When GaAlSe2 [I4/mcm] is calculated with r2SCAN meta-GGA, the volume is 23.8 Å³/atom.
We ran MACE-MPA-0 (machine-learned potential) on BeCd$_3$Se$_3$Te [R3m, no. 160] and found that its volume is 27.8 Å³/atom.
When Cl$_2$HfO [R3m, no. 160] (external pressure of 0.5 GPa) is calculated with r2SCAN+D3(BJ), the volume is 18.0 Å³/atom.
We ran GGA-PBEsol on BaCu$_2$Ge$_2$Y [P$\bar{3}$m1, no. 164] and found that its volume is 21.4 Å³/atom.
In the lab, unstrained BaMg2O7Si2 (C2/c) shows a volume of 13.19 Å³/atom (diffraction). We ran r2SCAN meta-GGA on BaMg$_2$O$_7$Si$_2$ [C2/c, no. 15] (+1% strain applied along the [100] axis) and found that its volume is 13.2 Å³/atom.
We ran r2SCAN meta-GGA on GaNi$_4$SnTi$_2$ [P4/mmm, no. 123] and found that its volume is 13.4 Å³/atom.
When PoSe$_3$ [Im$\bar{3}$m, no. 229] (biaxial ε$_∥$ = +2.25%, (001) plane) is calculated with r2SCAN meta-GGA, the volume is 26.8 Å³/atom.
We ran SOGGA11 on HfIrMnRh [F$\bar{4}$3m, no. 216] and found that its volume is 16.1 Å³/atom.